| formula | symmetry | system | functional | remark | result | experiment |
|---|---|---|---|---|---|---|
| Cu2 La1 Si3 | P6/mmm | - | HSE | - | theoretical band gap 0.00 eV | - |
| PbCd4Te2Se3 | Cm | - | GGA-PBEsol | - | transverse sound velocity vt of the polycrystalline aggregate 1.160 km s⁻¹; ΘD (elastic) 123.3 K | - |
| Al1 Bi1 La1 O6 Ru1 | R3 | - | GGA-PBEsol | - | density of states N(E) averaged over approximately EF ± 0.4 eV 0.399 states/eV per atom; electron spin polarization in an energy window around EF -55.57 %; arithmetic mean of the Voigt and Reuss shear moduli 64.29 GPa; polycrystalline Young's modulus (Hill) 172.7 GPa; highest Gamma-point phonon wavenumber of the calculated cell 705.1 cm^-1; highest spin moment of any atom 0.609 μ_B | - |
| ordered GaMo₀.₅W₀.₅O₄F | P4̄m2 | - | r²SCAN | - | volume 13.1 Å³/atom | - |
| ordered RbIn₀.₅Ga₀.₅S₂ | P2/m | - | r²SCAN | - | ΔEf -1.03 eV per atom | - |
| Ru3 Ta1 | P6₃/mmc | - | optB88-vdW | - | density of states N(E) averaged over approximately EF ± 0.2 eV 1.279 states/eV per atom | - |
| Co3 N1 | P6̄m2 | - | PET-OMat-S (machine-learned potential) | - | wavenumber of the lowest-lying optical phonon at the Brillouin zone centre (negative if imaginary) 127.2 cm^-1 | - |
| B2 Ga1 N1 Sb2 | P3m1 | - | AM05 | - | density of states N(E) averaged over approximately EF ± 0.2 eV 0.086 states/eV per atom | - |
| Ag1 In2 | Fm3̄m | - | BEEF-vdW | - | wavenumber of the lowest-lying optical phonon at the Brillouin zone centre (negative if imaginary) 92.09 cm^-1 | - |
| Li2GeSiS4 | Fmm2 | - | GGA-PBEsol | - | compression modulus 38 GPa | - |
| B31 NiSi | - | +4.5% biaxial strain in the (001) plane | LAK | - | volume 12.7 Å³/atom | unstrained NiSi (Pnma): volume = 12.09 Å³/atom (diffraction) |
| FeIr7 | Fm-3m | - | LDA | not the ground state | net magnetization 0.03 μ_B/atom | - |